DFT results

[r²SCAN] KFe2As2 in I4/mmm: band-gap shift per unit pressure = -50.0 meV/GPa, calculated band gap volume deformation potential = 1.76 eV, calculated change in the smallest direct energy gap per unit volumetric strain = 1.27 eV, logarithmic volume derivative of the magnetic moment = 0.37, bulk modulus (K) = 35.2 GPa; vs expt.: bulk modulus 40 GPa (tetragonal ThCr2Si2-type, powder, 300 K, high-pressure synchrotron XRD)
[r²SCAN] ZnGa3ON3 in P1: band-gap shift per unit pressure = 15.6 meV/GPa, calculated band gap volume deformation potential = -2.74 eV, calculated change in the smallest direct energy gap per unit volumetric strain = -2.74 eV, bulk modulus (K) = 175 GPa